Calculated properties

1. Cu₂Ag₃Al₄ (#42): EAM (force field) VRH shear modulus G 38.37 GPa, E_VRH 104.1 GPa, maximum phonon frequency at Γ (simulation cell) 273.6 cm^-1, energy of mixing ΔE_mix (reference states: Cu₅Al₄ and Ag₅Al₄, both in space group I4/mmm) 8.541 meV/atom, Poisson's ratio from the Hill-averaged bulk and shear moduli 0.356, v_L (polycrystal) 5.129 km/s
2. HfZr7Pt2Cu2 (Cm): MACE-MPA-0 (machine-learned potential) VRH shear modulus G 54.26 GPa, E_VRH 144.4 GPa, maximum phonon frequency at Γ (simulation cell) 204.0 cm^-1, energy of mixing ΔE_mix (reference states: Hf₄PtCu and Zr₄PtCu, both in space group Cmmm) 1.274 meV/atom, Poisson's ratio from the Hill-averaged bulk and shear moduli 0.331, v_L (polycrystal) 4.784 km/s
3. KCuS (Pnma): PET-OMat-S (machine-learned potential) VRH shear modulus G 5.52 GPa, E_VRH 14.98 GPa, Poisson's ratio from the Hill-averaged bulk and shear moduli 0.357, v_L (polycrystal) 3.155 km/s, S-wave velocity of the polycrystalline material 1.488 km/s, Debye temperature Θ_D from the average sound velocity 160.6 K
4. Y4CSn2 (I4/mmm): DFT (PBEsol) VRH shear modulus G 44.05 GPa, E_VRH 110.0 GPa, C11 166.2 GPa, C12 22.56 GPa, C13 31.48 GPa, C33 152.9 GPa
5. Fe₅Co₃Pt₂ (#123): SevenNet-l3i5 (machine-learned potential) VRH shear modulus G 40.14 GPa, E_VRH 107.3 GPa, C11 151.3 GPa, C12 62.14 GPa, C13 116.4 GPa, C33 148.6 GPa
6. BaVAs₂O₈ (#12): CHGNet 0.3.0 (machine-learned potential) VRH shear modulus G 23.58 GPa, E_VRH 59.86 GPa, Poisson's ratio from the Hill-averaged bulk and shear moduli 0.269, v_L (polycrystal) 4.191 km/s, S-wave velocity of the polycrystalline material 2.354 km/s, Debye temperature Θ_D from the average sound velocity 315.1 K
7. CoPtSi₂ (#4): MACE-MPA-0 (machine-learned potential) VRH shear modulus G 43.84 GPa, E_VRH 122.8 GPa, Poisson's ratio from the Hill-averaged bulk and shear moduli 0.401, v_L (polycrystal) 5.108 km/s, S-wave velocity of the polycrystalline material 2.075 km/s, Debye temperature Θ_D from the average sound velocity 300.2 K
8. Be₂SbN₃ (#36): r2SCAN meta-GGA VRH shear modulus G 123.4 GPa, E_VRH 299.3 GPa, Poisson's ratio from the Hill-averaged bulk and shear moduli 0.213, v_L (polycrystal) 8.080 km/s, S-wave velocity of the polycrystalline material 4.879 km/s, Debye temperature Θ_D from the average sound velocity 752.8 K
9. Na₆H₂ClF₃ (#8): DFT (PBEsol) VRH shear modulus G 20.48 GPa, E_VRH 50.68 GPa, maximum phonon frequency at Γ (simulation cell) 815.3 cm^-1, energy of mixing ΔE_mix (reference states: Na₃HF₂ and Na₃HCl₂, both in space group P-3m1) 35.30 meV/atom, Poisson's ratio from the Hill-averaged bulk and shear moduli 0.237, v_L (polycrystal) 5.180 km/s
10. Cd₃Hg₄STe₆ (#8): DFT (PBEsol) VRH shear modulus G 14.15 GPa, E_VRH 38.29 GPa, Poisson's ratio from the Hill-averaged bulk and shear moduli 0.353
11. Sr₃Lu₄O₉ (#155): SevenNet-l3i5 (machine-learned potential) VRH shear modulus G 56.67 GPa, E_VRH 146.2 GPa, C11 208.1 GPa, C12 91.44 GPa, C13 54.22 GPa, C33 229.5 GPa
12. Cs2Ga3 (I4/mmm): PET-MAD-S 1.6 (machine-learned potential) VRH shear modulus G 18.48 GPa, E_VRH 43.85 GPa, C11 60.41 GPa, C12 4.65 GPa, C13 11.75 GPa, C33 35.82 GPa
13. FeCo₃Ni₈ (#162): MACE-MPA-0 (machine-learned potential) VRH shear modulus G 94.88 GPa, E_VRH 246.9 GPa, C11 346.1 GPa, C12 159.1 GPa, C13 115.6 GPa, C33 391.9 GPa
14. FrAgSnCl6 (P312): DFT (PBEsol) VRH shear modulus G 4.19 GPa, E_VRH 11.48 GPa, C11 23.47 GPa, C12 15.27 GPa, C13 10.09 GPa, C33 17.29 GPa
15. chalcopyrite AgGaS2 (I-42d): SevenNet-l3i5+D3(BJ) (machine-learned potential) VRH shear modulus G 14.12 GPa, E_VRH 39.60 GPa, C11 87.46 GPa, C12 64.41 GPa, C13 59.74 GPa, C33 71.92 GPa; vs measured: shear modulus = 19 GPa, Young's modulus = 52 GPa, C11 = 87.9 GPa (chalcopyrite, Brillouin scattering), C12 = 56 GPa (average of published measurements), C13 = 59.2 GPa (tetragonal, single crystal, 298 K), C33 = 75.8 GPa (chalcopyrite, Brillouin scattering)
16. Ag₄Ni₅ (#12): PET-OMat-S (machine-learned potential) VRH shear modulus G 35.05 GPa, E_VRH 96.28 GPa, maximum phonon frequency at Γ (simulation cell) 266.9 cm^-1, Poisson's ratio from the Hill-averaged bulk and shear moduli 0.373, v_L (polycrystal) 4.238 km/s, S-wave velocity of the polycrystalline material 1.905 km/s